Simulation summary

crystal & symmetry & system & theory & remark & result & measured \\
\hline
hcp magnesium & - & at 1.5 GPa & DFT (PBE) & - & average electron speed at the Fermi level 10.13 10⁵ m/s & - \\
Al$_4$PSb$_3$ & No. 25 & +2% biaxial strain in the (001) plane & PBE0 & - & theoretical smallest direct gap 1.976 eV & - \\
Ga4P2AsSb & Pm & - & DFT (PBE) & - & mean atomic volume 23.8 Å3/atom & - \\
C14 Al$_2$Hf & - & - & DFT (PBEsol) & - & mean atomic volume 17.0 Å3/atom & - \\
rock salt niobium carbide & - & - & DFT (PBEsol) & - & near-Fermi-level density of states (DOS, window half-width ≈ 0.2 eV) 0.368 states/eV per atom; average electron speed at the Fermi level 8.033 10⁵ m/s; isotropic shear modulus μ (Hill approximation) 214.6 GPa; aggregate Young's modulus Y (VRH) 526.4 GPa; elastic modulus C$_{11}$ 706.1 GPa; elastic modulus C$_{12}$ 127.9 GPa & shear modulus 188 GPa (B1, 300 K), Young's modulus 429 GPa (polycrystal, 300 K, nanoindentation), C11 620 GPa (rock salt, single crystal), C12 200 GPa (rock salt, single crystal) \\
Ta$_2$W$_3$ & No. 12 & - & PET-OMat-S (machine-learned potential) & - & isotropic shear modulus μ (Hill approximation) 85.35 GPa; aggregate Young's modulus Y (VRH) 229.7 GPa; Poisson's ratio (Voigt–Reuss–Hill average) 0.346; polycrystalline longitudinal sound velocity 4.487 km/s; aggregate shear-wave velocity V$_S$ 2.179 km/s; Debye temperature from elastic constants 284.2 K & Ta0.40W0.60 (alloy, A2 (bcc), Im-3m): Debye temperature 317 K (calorimetric, low-temperature limit); Ta0.4W0.6 (alloy, Im-3m): Young's modulus 290 GPa (polycrystal, powder metallurgy, read from smoothed curve) \\
O$_5$TaV & No. 31 & -3% biaxial strain in the (100) plane & PET-OMat-S (machine-learned potential) & - & E$_{strained}$ − E$_{unstrained}$ 21.02 meV atom⁻¹; half-trace of the in-plane stress tensor (compression negative) -9.094 GPa & - \\
NbTiSi4 & C2/m & +0.75% biaxial strain in the (001) plane & DFT (LDA) & - & near-Fermi-level density of states (DOS, window half-width ≈ 0.4 eV) 0.401 states/eV per atom; E$_{strained}$ − E$_{unstrained}$ 1.235 meV atom⁻¹; half-trace of the in-plane stress tensor (compression negative) 1.977 GPa & - \\
Ag$_2$AuIn$_3$Sn$_2$ & No. 6 & - & WC & - & near-Fermi-level density of states (DOS, window half-width ≈ 0.2 eV) 0.354 states/eV per atom & - \\
NbO$_8$Ti$_3$ & No. 10 & +3% biaxial strain in the (100) plane & PW91 & doubtful & near-Fermi-level density of states (DOS, window half-width ≈ 0.4 eV) 0.388 states/eV per atom & - \\
BrF3 & Cmc21 & +2% uniaxial strain along [001] & PBEsol+D3 & - & theoretical VBM–CBM gap 2.24 eV & - \\
vacancy-ordered double perovskite rubidium hexabromostannate & - & -1.5% biaxial strain in the (001) plane & CHGNet 0.3.0+D3(BJ) (machine-learned potential) & - & mean atomic volume 33.5 Å3/atom & - \\